Nd2Zr2O7 (Fd-3m) / r²SCAN / bulk elastic modulus 176 GPa [experiment: bulk modulus 140 GPa (powder, high-pressure X-ray diffraction)]